DFT results

formula, symmetry, functional, result, experiment
BaVS₃, "F222, #22", DFT (r2SCAN), volume per atom 23.5 A^3/atom, BaVS3 (P63/mmc): volume 21.97 Å³/atom (diffraction)
SrAuSb, P63/mmc, DFT (r2SCAN), calculated band gap 0.00 eV, -
RbY₂SbSe₅, "Pm, #6", r²SCAN+rVV10, ΔH_f -1.57 eV atom⁻¹, -
LiAgF₃, "Pca2₁, #29", DFT (r2SCAN), calculated band gap 0.87 eV, -